formula, space group, case, theory, remark, result, measured
tin carbide, #186, -, GW (G0W0 from PBE), -, "calculated direct gap E_g,dir 1.364 eV", -
GeBi₃SbTe₇, #156, at 1 GPa, GLLB-SC, -, hole conductivity effective mass (directional harmonic mean) 0.068 m₀, -
ordered Hf₀.₅Zr₀.₅O₂, #14, +1.5% biaxial strain in the (001) plane, DFT-PBEsol, -, average volume per atom 12.8 Å3/atom, -
TiSnS₂Se₂, #12, -, vdW-DF, -, average volume per atom 26.2 Å3/atom, -
Cs₂TaNbO₆, #225, -, DFT-r2SCAN, doubtful, hole conductivity effective mass (directional harmonic mean) 0.607 m₀, -
NaNbS₂, #194, +3% biaxial strain in the (11-20) plane, DFT-PBEsol, -, strain perpendicular to the (11-20) plane -1.328 %, -
gallium niobate, #12, -, DFT-PBEsol, -, "calculated direct gap E_g,dir 3.825 eV", -
CdSc₂O₄, #82, -, SevenNet-l3i5 (machine-learned potential), without LO-TO splitting, highest-frequency Γ mode without LO–TO splitting 667 cm-1, -
ordered Ga₀.₅Al₀.₅As, #156, -, PET-OMat-S (machine-learned potential), -, average volume per atom 23.7 Å3/atom, -
Cr₃Nb₃Si₂, #155, -, MACE-MPA-0 (machine-learned potential), without LO-TO splitting, highest-frequency Γ mode without LO–TO splitting 298 cm-1, -
InAlO₃, #194, -0.75% biaxial strain in the (0001) plane, DFT-PBE, -, hole conductivity effective mass (directional harmonic mean) 1.532 m₀, -
Bi₄AsO₄I, #12, -, DFT-r2SCAN, -, average electron effective mass 0.17 m₀, -
GeSi3O8, P-4m2, -, GLLB-SC, doubtful, hole conductivity effective mass (directional harmonic mean) 2.205 m₀, -
PbSnPBi, #160, at 3 GPa, DFT-PBE, -, calculated E_gap 0.00 eV, -
SrReH₉, #194, -, DFT-PBE, -, average volume per atom 9.3 Å3/atom, -
8H-zinc sulfide, -, at 4 GPa, DFT-PBEsol, -, hole conductivity effective mass (directional harmonic mean) 0.396 m₀, "ZnS (phase not stated) at ambient pressure: hole mass 0.58 m_e (300 K, zincblende and wurtzite not distinguished)"
calcium carbonate, #40, -1% biaxial strain in the (001) plane, DFT-PBE, -, average electron effective mass 2.00 m₀, -
BaSnO₂, #99, -, rev-vdW-DF2, -, single-crystal elastic constant C33 46.46 GPa; single-crystal elastic constant C44 35.63 GPa; ν_VRH 0.301, -
NiCu, #51, -, DFT-PBE, doubtful, density of states N(E) averaged over approximately E_F ± 0.4 eV 1.093 states/eV per atom, -
In₂AlAsSb₂, #156, +2% biaxial strain in the (0001) plane, r2SCAN+rVV10, -, average volume per atom 31.6 Å3/atom, -
wurtzite magnesium telluride, -, -1.2% biaxial strain in the (0001) plane, DFT-PBEsol, -, a-axis length 4.507 Å; c lattice constant 7.497 Å; density ρ 3.825 g/cc; avg. NN distance r_NN 2.773 Å; shortest Mg–neighbor distance in the first coordination shell 2.773 Å; distance from Mg to its farthest first-shell neighbor 2.789 Å, "unstrained MgTe (wurtzite, P63mc): a = 4.52, c = 7.33 Å, density 3.86 g/cm³ (calculated (X-ray) density)"
NiAuMg₂, #123, +0.5% biaxial strain in the (110) plane, DFT-PBE, -, strain perpendicular to the (110) plane -0.850 %, -
SrZrTe₆, -, two-dimensional crystal, DFT-PBE, doubtful, WF 4.34 eV, -
CsCl-type IrGa, Pm-3m, -, vdW-DF-cx, -, calculated E_gap 0.00 eV, -
Sn₃S₅Se, #156, "-2.25% biaxial strain in the (0001) plane, other dimensions held", DFT-PBEsol, -, calculated E_gap 0.51 eV, -
NaBiTeSe, #156, P3m1 order with 50% unlike pairs, DFT-r2SCAN, -, calculated E_gap 0.82 eV, -
Mn₆GaBi, #187, -, DFT (LDA), -, total magnetic moment per atom 0.98 μB/atom, -
2H-tungsten diselenide, -, +2% biaxial strain in the (0001) plane, MACE-MPA-0+D3(BJ) (machine-learned potential), without LO-TO splitting, highest-frequency Γ mode without LO–TO splitting 291 cm-1, unstrained WSe2 (P63/mmc): highest zone-centre phonon 310 cm⁻¹ (resonant Raman scattering)
cubic perovskite strontium hafnate, -, -, DFT-PBEsol, -, average volume per atom 13.7 Å3/atom, -
Fe₂ZrSi₂, #139, -, DFT-PBEsol, -, density of states N(E) averaged over approximately E_F ± 0.2 eV 0.759 states/eV per atom; free-carrier plasma energy averaged over all directions 4.161 eV; Drude ħω_p (ab-plane component) 3.721 eV; c-axis Drude plasma frequency 4.924 eV; orientationally averaged ρλ figure of merit 11.11 10⁻¹⁶ Ω m²; ab-plane ρ × λ 12.34 10⁻¹⁶ Ω m², -
AgAu₂Sn, #216, -, MACE-MPA-0 (machine-learned potential), without LO-TO splitting, highest-frequency Γ mode without LO–TO splitting 107 cm-1, -
MoP, P-6m2, -, DFT-r2SCAN, -, density of states N(E) averaged over approximately E_F ± 0.2 eV 0.379 states/eV per atom; mean Fermi speed 6.311 10⁵ m/s, -